{"compound": "B2 TiRu", "space_group": "Pm-3m", "method": "PBE", "elastic constant C44 [GPa]": 87.70, "Drude plasma energy (mean over directions) [eV]": 4.748, "resistivity times mean free path, ρλ (mean over directions) [10⁻¹⁶ Ω m²]": 15.35, "Poisson's ratio (Hill average)": 0.283, "longitudinal speed of sound in a polycrystal [km/s]": 6.524, "transverse speed of sound in a polycrystal [km/s]": 3.587}
{"compound": "Hf3ZrC4", "space_group": "Cmmm", "system": "+3% uniaxial strain along [100]", "method": "PBE", "density of states within about 0.2 eV of the Fermi level [states/eV per atom]": 0.144}
{"compound": "PbSi2C3", "space_group": "P3m1, No. 156", "system": "pressurized to 3 GPa", "method": "PET-OMat-S (machine-learned potential)", "remark": "without LO-TO splitting", "highest zone-center phonon frequency [cm-1]": 869}
{"compound": "SnSi6C7", "space_group": "R3m, No. 160", "system": "+1.5% [11-20] uniaxial strain", "method": "PBE", "hole mass (harmonic mean over directions) [m_e]": 0.613, "energy relative to the unstrained cell [meV/atom]": 3.040, "uniaxial stress, positive in tension [GPa]": 5.759}
{"compound": "ScAlO3", "space_group": "R3c, No. 161", "system": "under biaxial strain of +3% in the (0001) plane", "method": "PBEsol", "energy relative to the unstrained cell [meV/atom]": 24.55, "mean in-plane stress, positive in tension [GPa]": 13.31}
{"compound": "CsPbCl2Br perovskite", "space_group": "P4/mmm, No. 123", "method": "PET-OMAD-S+D3(BJ) (machine-learned potential)", "elastic constant C44 [GPa]": 2.43, "Poisson's ratio (Hill average)": 0.346, "longitudinal speed of sound in a polycrystal [km/s]": 2.853, "transverse speed of sound in a polycrystal [km/s]": 1.385, "elastic Debye temperature [K]": 140.7}
{"compound": "PtCo3Si4", "space_group": "R3, No. 146", "method": "PET-OMat-S (machine-learned potential)", "bulk modulus [GPa]": 207}
{"compound": "GaAl2N3", "space_group": "Cm, No. 8", "system": "under biaxial strain of +3.6% in the (001) plane", "method": "PBE0+D4", "theoretical smallest direct gap [eV]": 4.643, "experimental value": "GaAl2N3 (alloy, P63mc): band gap = 4.87 eV (film, optical transmittance and reflectance)"}
{"compound": "Ni3Cu3Sn2", "space_group": "Pm, No. 6", "method": "PBEsol", "shortest distance from Sn to its first shell of neighbours [Å]": 2.617, "longest distance from Sn to its first shell of neighbours [Å]": 2.733}
{"compound": "HfZrTi2O8", "space_group": "Pm, No. 6", "system": "under biaxial strain of +1.6% in the (001) plane", "method": "PBE", "volume [Å³/atom]": 19.3}
{"compound": "cubic ScF3", "method": "PET-MAD-S 1.6 (machine-learned potential)", "bulk modulus [GPa]": 95, "experimental value": "bulk modulus = 60 GPa (powder, high-pressure diffraction in silicone oil)"}
{"compound": "Ge4Se3Te", "space_group": "Pm, No. 6", "system": "under biaxial strain of -1.2% in the (001) plane", "method": "LDA", "remark": "doubtful: it relaxed to a cell whose proportions differ from the given one's by over 8%", "energy relative to the unstrained cell [meV/atom]": 2.420, "mean in-plane stress, positive in tension [GPa]": -1.273}